1. AgBi$_{24}$Se$_{24}$Te$_{23}$ (P1, No. 1): r2SCAN+rVV10 E$_{form}$ -0.27 eV per atom
2. Ge$_2$K$_2$O$_5$ (Cc, No. 9): HSE06 hybrid DFT E$_{form}$ -1.80 eV per atom
3. Ca2Pd2Cd (Immm): r2SCAN meta-GGA E$_{form}$ -0.68 eV per atom
4. rutile-type ZrO2 (P42/mnm): HSE06 hybrid DFT E$_{form}$ -3.55 eV per atom; vs measured: ZrO2 (P21/c): formation enthalpy -3.802 eV per atom (at 298.15 K)
5. Be$_8$Cd$_{31}$RhTe$_{40}$ (P1, No. 1): r2SCAN+rVV10 E$_{form}$ -0.47 eV per atom
6. Ge$_2$Nb$_3$ (P4/mbm, No. 127): r2SCAN meta-GGA E$_{form}$ -0.50 eV per atom
7. CsCl-type AlRu: r2SCAN meta-GGA E$_{form}$ -0.71 eV per atom; vs measured: formation enthalpy -109 kJ/mol (calorimetry)
8. Al$_3$Mn (P$\bar{1}$, No. 2): r2SCAN meta-GGA E$_{form}$ -0.12 eV per atom; vs measured: Al3Mn (phase not stated): formation enthalpy -15.3 kcal/mol, or -0.166 eV/atom (298 K)
9. Cu$_{15}$Ge$_8$S$_{32}$TlZn$_8$ (P$\bar{4}$, No. 81): r2SCANh E$_{form}$ -0.57 eV per atom
10. ordered CdTe$_{0.75}$Se$_{0.25}$ (Pmm2, No. 25): r2SCANh E$_{form}$ -0.65 eV per atom
11. Cd$_5$Sr$_6$ (I4/mmm, No. 139): r2SCAN meta-GGA E$_{form}$ -0.31 eV per atom
12. trigonal LiCaNi2As2 (P-3m1): r2SCAN meta-GGA E$_{form}$ -0.76 eV per atom
13. Bi$_2$GeTe$_4$ (R$\bar{3}$m, No. 166): r2SCAN+rVV10 E$_{form}$ -0.19 eV per atom; vs measured: formation enthalpy -149.8 kJ/mol (powder, 298 K, EMF of concentration cells)
14. O$_5$Pb$_3$Ti (P2$_1$/m, No. 11): r2SCAN meta-GGA E$_{form}$ -1.96 eV per atom
15. Sr8Fe8O23 (I4/mmm): r2SCAN+U E$_{form}$ -2.28 eV per atom
16. Ba$_2$O$_{24}$Ti$_{11}$ (P1, No. 1): HSE06 hybrid DFT E$_{form}$ -3.21 eV per atom